| Formula | Space group | Case | Functional | Remark | Electron effective mass [m_0] | experiment |
|---|---|---|---|---|---|---|
| SiO2 | Fddd, No. 70 | - | DFT-PBE | - | 0.55 | SiO2 (amorphous): electron mass = 0.5 m_e (film, tunnelling effective mass, thermally grown thin oxide, Fowler-Nordheim tunnelling) |
| TiHfPb2O6 | P4/mmm, No. 123 | - | DFT-PBE | doubtful | 0.76 | - |
| SnCs2GeCl6 | P4/mmm, No. 123 | - | DFT-PBEsol | doubtful: the gap is so narrow that the bands may be inverted | 0.11 | - |
| ZrSi3O8 | C2, No. 5 | - | DFT-PBE | - | 0.72 | - |
| ZrPbSrBaO6 | F-43m, No. 216 | - | revPBE | - | 0.38 | - |
| Sc4SiO8 | C2/m, No. 12 | at 1.5 GPa | mBJ | - | 2.92 | - |
| Li2Si2O5 | Ccc2, No. 37 | +3% biaxial strain in the (001) plane, other dimensions held | DFT-PBEsol | - | 0.55 | - |
| 4H-ZnS | - | - | PW91 | - | 0.16 | ZnS (F-43m): electron mass = 0.2 m_e (infrared cyclotron resonance in pulsed fields) |
| Mg2MnS3 | I-4m2, No. 119 | - | DFT-PBEsol | doubtful | 2.25 | - |
| Cd2Mg2TeSe3 | R3m, No. 160 | - | DFT-PBEsol | - | 0.11 | - |
| GeS | - | ultrathin sheet | DFT-PBEsol | - | 0.17 | - |
| ZnPb2S2Se | Cm, No. 8 | - | DFT (LDA) | - | 0.20 | - |
| SbNbC2 | P63mc, No. 186 | at 1 GPa | PBE+D3(BJ) | doubtful: the gap is so narrow that the bands may be inverted | 0.40 | - |
| VInO4 | I41/a, No. 88 | - | DFT-PBEsol | - | 1.11 | - |
| rutile TiO2 | - | - | AM05 | doubtful | 0.82 | TiO2 (anatase, I41/amd): electron mass = 1 m_e (approximate) |
| AlInSb2 | R3m, No. 160 | -3% uniaxial strain along [0001] | DFT-r2SCAN | - | 0.14 | - |
| Pb3SO6 | Cmcm | - | rev-vdW-DF2 | - | 0.83 | - |
| Ga3AlO6 | Cm, No. 8 | +1% biaxial strain in the (010) plane | DFT-PBEsol | - | 0.27 | - |
| Mo4SSe7 | P3m1 | -1.5% biaxial strain in the (0001) plane, other dimensions held | GFN1-xTB (tight binding) | doubtful: it relaxed to a cell whose proportions differ from the given one's by over 8% | 0.94 | - |
| ZnCdS2 | P3m1, No. 156 | - | DFT-PBE | - | 0.14 | - |
| BiAgCs2Br6 | Fm-3m, No. 225 | - | DFT-PBEsol | - | 0.28 | - |
| HfO2 | P21/c, No. 14 | on the lattice of TiO2 | DFT-PBEsol | - | 0.85 | - |
| NbTaLi2O6 | R-3, No. 148 | - | optB88-vdW | - | 0.60 | - |
| Ga2AsBr | R3m | - | rev-vdW-DF2 | doubtful | 0.17 | - |
| SnZr3O8 | R-3, No. 148 | - | DFT-PBEsol | - | 0.85 | - |
| ZrSi4C5 | I-4, No. 82 | - | AM05 | - | 0.96 | - |
| Li6TeO6 | R-3, No. 148 | +2.4% biaxial strain in the (0001) plane | GLLB-SC | - | 0.85 | - |
| W2S3Se | P3m1, No. 156 | - | GLLB-SC | - | 0.51 | - |
| CdSnSe2 | - | ultrathin sheet, +0.75% uniaxial strain along a shortest lattice vector | WC | - | 0.32 | - |
| SrLi4N2 | I41/amd, No. 141 | -1% biaxial strain in the (001) plane | PBEsol+D3(BJ) | - | 0.26 | - |
| Ga3AlP3As | Cm | +3% biaxial strain in the (001) plane, other dimensions held | PBE+D3 | - | 0.08 | - |
| ferroelectric NbLiO3 | - | -3% biaxial strain in the (11-20) plane | DFT-PBEsol | - | 1.04 | - |